Simulation summary

* F–Si–Si(NH)–OH surface dimer under +0.5% strain: PBE strain and steric energy 0.95 eV per dimer
* Ba2Ca9Sb6 (P-31m), (0001) surface: PBE surface formation energy 0.39 J m⁻²
* IF5 (I4, #79): r2SCAN conduction-band density of states effective mass 11.07 m_0, minimum directional electron effective mass 0.66 m_0, maximum directional electron effective mass 23.6 m_0, CB to CB+1 separation ΔE at the CBM k-point 1.28 eV, valence-band DOS effective mass 21.26 m_0, hole effective mass in the lightest direction 17.13 m_0
* Sc4O4SeS (P6_3/mmc, #194): r²SCAN+rVV10 magnetic moment per atom 0.00 Bohr magnetons per atom
* WLi2S4 (I-42m, #121): r²SCAN+rVV10 formation energy from the elements -0.94 eV per atom
* Pb2TeO5 (C2/c): r2SCAN magnetic moment per atom 0.00 Bohr magnetons per atom
* AuPd2Zr (I4/mmm, #139): r2SCAN formation energy from the elements -0.75 eV per atom
* ZnTlAsS3 (Cmce, #64): r²SCAN+rVV10 average volume per atom 23.4 Å^3/atom
* CuAlO2 with Mg impurities at 10^19.85 cm⁻³, obtained under growth conditions of T = 1080 °C, anion share 0.85 and Cu share 1: our DFT code (r²SCAN) log10 of the free hole concentration p in cm⁻³ 19.28, acceptor level E_A 0.541 eV, log₁₀ of the concentration of compensating charges in cm⁻³ 14.15, thermodynamic supersaturation -0.779 eV
* BaCd (Pm-3m): r²SCAN+rVV10 D_calc 5.61 g/cc, energy relative to competing phases -24 meV/atom, cohesive energy 2.12 eV per atom, Fermi-level density of states 0.69 per eV per atom
* Hg2GeS4 (I-4, #82): r²SCAN+rVV10 formation energy from the elements -0.30 eV per atom
* Pb2TlCl7 (C2/m, #12): r²SCAN+rVV10 D_calc 5.30 g/cc, energy relative to competing phases 10 meV/atom, cohesive energy 3.02 eV per atom
* spinel MgY2Se4: r²SCAN+rVV10 D_calc 4.42 g/cc, energy relative to competing phases 7 meV/atom, cohesive energy 5.02 eV per atom
* Cu8V2Sb2H (P4/mmm, #123): r2SCAN calculated E_g 0.00 eV
* ThSrSb (I4/mmm, #139): r²SCAN+rVV10 average volume per atom 33.4 Å^3/atom
* BiLa3(110) (Pm-3m, #221): PBE surface formation energy 0.80 J m⁻²
* PbCuSc(10-12) (P6_3mc, #186): r2SCAN r2SCAN-calculated energy of nondissociative adsorption of CH4 -0.22 eV
* Ni4Th4Na (Pmmn, #59), no spin: r²SCAN+rVV10 D_calc 9.61 g/cc, cohesive energy 5.45 eV per atom, Fermi-level density of states 0.802 per eV per atom
* YBa2O3F (P4/nmm, #129): TASK excess of the minimum direct energy gap over E_g (DFT, TASK functional) 0.00 eV
* NiSc3C4 (Immm, #71): r2SCAN formation energy from the elements -0.54 eV per atom
* B2 OsHf: r2SCAN average volume per atom 17.0 Å^3/atom [measured: volume = 16.99 Å³/atom (diffraction)]
* SnSe with 40% SnS, doped with 10^20.3 cm⁻³ Na, grown at 600 °C with anion share 0.9: VASP (PBEsol with hybrid band edges) (remark: in holes, at the solubility limit) base-10 logarithm of the doping limit per cm³ 20.29
* Si with 30% Ge, doped with 10^19.3 cm⁻³ Ga, grown at 900 °C: VASP (PBEsol) log10 of the free hole concentration p in cm⁻³ 19.30, log10 of the solid solubility limit in atoms/cm³ 20.42, thermodynamic supersaturation -0.360 eV
* GdCs5O4 (I-4, #82): r2SCAN formation energy from the elements -1.73 eV per atom